BiSbO<sub>4</sub> [P-4m2], at 10 GPa by optB88-vdW → near-Fermi-level density of states (DOS, window half-width ≈ 0.2 eV) 0.225 states/eV per atom
Al<sub>10</sub>Ni<sub>3</sub>Rh<sub>2</sub> [P4/mmm] by DFT (r2SCAN) → near-Fermi-level density of states (DOS, window half-width ≈ 0.4 eV) 0.379 states/eV per atom
AlOCl [Pmmn], +2% uniaxial strain along [100], other dimensions held by PBE+D3(BJ) → mean NN distance 2.018 Å, d<sub>min</sub>(O–first shell) 1.870 Å, maximum first-shell bond length around oxygen 2.015 Å
WHfO<sub>5</sub> [Pmn2<sub>1</sub>], -1.5% uniaxial strain along [001] by DFT (r2SCAN) → effective mass of electrons 0.84 m0
Zn7S4Se3 [R3m], -0.75% biaxial strain in the (0001) plane by DFT (PBE) → average volume per atom 21.5 Å^3/atom
BiGaNi<sub>3</sub> [P-6m2] by MACE-MPA-0 (machine-learned potential) (remark: without LO-TO splitting) → highest phonon wavenumber at q = 0 (without LO–TO splitting) 236 1/cm
CdS [R3m] by DFT (PBEsol) → average volume per atom 24.4 Å^3/atom; vs experimental value: CdS (F-43m): volume = 24.81 Å³/atom (diffraction)
TaNbCo4 [P-3m1], +2% biaxial strain in the (0001) plane by MACE-MPA-0 (machine-learned potential) → average volume per atom 13.0 Å^3/atom
Sn<sub>2</sub>AuPd<sub>2</sub>Cu [P-3m1], at 5 GPa by DFT (r2SCAN) → near-Fermi-level density of states (DOS, window half-width ≈ 0.2 eV) 0.242 states/eV per atom
ordered InP<sub>0.2</sub>As<sub>0.8</sub> [Cm] by DFT (r2SCAN) (remark: doubtful: the gap is so narrow that the bands may be inverted) → directionally averaged hole effective mass (harmonic mean) 0.052 m0
Ag5CuSn2 [Pm] by DFT (PBE) → a 5.150 Å, length of lattice vector b 4.809 Å, unit cell dimension c 6.029 Å, mass density 9.345 g cm⁻³, mean NN distance 2.910 Å, lattice angle β of the conventional cell 90.26 °
CdZnSeTe [P3m1], -4.5% uniaxial strain along [1-100] by PET-MAD-S 1.6 (machine-learned potential) → lowest optical phonon frequency at Γ (imaginary shown as negative) 38.53 1/cm
R-Nb<sub>2</sub>O<sub>5</sub>, +2% uniaxial strain along [100] by DFT (PBE) → effective mass of electrons 0.56 m0; vs experimental value: Nb2O5 (α): electron mass = 4 m_e (oxygen-deficient, n-type, Seebeck effect)
Mg<sub>3</sub>SSe<sub>2</sub> [Imm2] by PBE+D3(BJ) (remark: doubtful) → directionally averaged hole effective mass (harmonic mean) 1.050 m0
Hf2CSi [Pmmn] by DFT (r2SCAN) → formation energy per atom -0.75 eV atom⁻¹
HfGeTiO<sub>6</sub> [Imm2] by DFT (r2SCAN) → average volume per atom 9.7 Å^3/atom
ordered Zr<sub>0.5</sub>Ti<sub>0.5</sub>GeSi [F222], -1.5% biaxial strain in the (001) plane by PET-OMat-S (machine-learned potential) → energy difference ΔE with respect to the unstrained lattice 5.668 meV atom⁻¹, average in-plane stress (tensile positive) -3.765 GPa
D03 GaFe<sub>3</sub> by DFT-LDA → average volume per atom 11.1 Å^3/atom; vs experimental value: GaFe3 (Pm-3m): volume = 12.45 Å³/atom (diffraction)
cubic TiSrO<sub>3</sub> [Pm-3m], +1.5% biaxial strain in the (111) plane by DFT (PBEsol) (remark: without LO-TO splitting) → highest phonon wavenumber at q = 0 (without LO–TO splitting) 518 1/cm; vs experimental value: unstrained TiSrO3 (cubic perovskite, Pm-3m): highest zone-centre phonon = 546 cm⁻¹ (earlier experimental reports)
InBi [Immm] by DFT (r2SCAN) → computed energy gap 0.00 eV
Ge2SSe [P21/m], +1.2% biaxial strain in the (001) plane by PW91 → effective mass of electrons 0.26 m0
Ta2GeC [P3m1] by SevenNet-l3i5 (machine-learned potential) → formation energy per atom 0.04 eV atom⁻¹
ZnC<sub>2</sub>Se<sub>2</sub> [Pc], -2.4% biaxial strain in the (010) plane by DFT (PBEsol) → maximum first-shell bond length around zinc 2.474 Å, out-of-plane strain ε<sub>⊥</sub> for the (010) orientation 1.684 %
TaVSi<sub>2</sub> [Pmmm] by PBE+SOC → near-Fermi-level density of states (DOS, window half-width ≈ 0.2 eV) 0.578 states/eV per atom, Fermi-surface average of v<sub>F</sub> 5.157 10⁵ m/s
ordered Ga<sub>0.5</sub>Al<sub>0.5</sub>P [P-4m2] by DFT (PBEsol) → lowest optical phonon frequency at Γ (imaginary shown as negative) 116.5 1/cm, one-third of the trace of the high-frequency dielectric tensor 9.457
Mo<sub>2</sub>WNbGe<sub>8</sub> [Pmmm], +1% uniaxial strain along [100] by MACE-MPA-0 (machine-learned potential) → energy difference ΔE with respect to the unstrained lattice 1.091 meV atom⁻¹, uniaxial stress (tension positive) 2.195 GPa
Nb<sub>2</sub>PdS<sub>6</sub>, atomically thin sheet, +1% biaxial strain in its plane by rev-vdW-DF2 → WF 5.85 eV
TaScSr<sub>2</sub>O<sub>6</sub> [Amm2], +1.8% shear strain between [001] and [100] by DFT (PBE) (remark: doubtful: the cell may not be fully relaxed) → computed energy gap 1.46 eV
Pd<sub>2</sub>As [Cmc2<sub>1</sub>] by DFT (r2SCAN) → a 3.405 Å, length of lattice vector b 16.88 Å, unit cell dimension c 6.566 Å, mass density 10.13 g cm⁻³, mean NN distance 2.504 Å, d<sub>min</sub>(As–first shell) 2.480 Å; vs experimental value: a = 3.245, b = 16.844, c = 6.576 Å (diffraction, on the paper's own axes); Pd2As (α): density = 10.54 g/cm³ (X-ray density)
BiInAu<sub>4</sub> [R3], +1.5% uniaxial strain along [0001] by DFT-LDA → average volume per atom 19.9 Å^3/atom
GaZnPS [R3m] by PET-OMAD-S (machine-learned potential) → average volume per atom 19.7 Å^3/atom
Sn3Si2 [R3m] by PET-OMat-S (machine-learned potential) (remark: without LO-TO splitting) → highest phonon wavenumber at q = 0 (without LO–TO splitting) 432 1/cm